Computed values

## monoclinic Si6CSn2Ge3 in C2, +1.6% biaxial strain in the (001) plane
HSE06 hybrid DFT results
calculated minimum direct energy gap: 0.464 eV

## hexagonal silver aluminium oxide (AgAlO2) in P6_3/mmc
PBE0 results
calculated minimum direct energy gap: 4.936 eV

## monoclinic SnMgP2O8 in C2/m, -1% biaxial strain in the (100) plane
HSE06 hybrid DFT results
calculated minimum direct energy gap: 5.044 eV

## NaAgF6 in R-3, +1% uniaxial strain along [1-100]
evGW@r2SCAN results
calculated minimum direct energy gap: 6.808 eV

## HInO2 in R3m
DFT (PBEsol) results
calculated minimum direct energy gap: 2.305 eV
measured: HInO2 (Pmn21): optical gap = 3.7 eV (at an unstated temperature, by diffuse reflectance, on a powder)

## BaRuCdH6 in Cm
rev-vdW-DF2 results
calculated minimum direct energy gap: 1.268 eV

## HfO2 in Pca21, -3% uniaxial strain along [010]
DD-RSH-CAM results
calculated minimum direct energy gap: 7.154 eV
measured: unstrained HfO2 (monoclinic, P21/c): smallest direct gap = 5.61 eV (powder, 300 K, diffuse reflectance)

## Ga2SeTe2 in Imm2, +3% biaxial strain in the (001) plane, other dimensions held
DFT (PBEsol) results
calculated minimum direct energy gap: 0.867 eV
measured: unstrained Ga2SeTe2 (defect zincblende, vacancies without long-range order, F-43m): band gap = 1.27 eV (optical transmission and reflectance)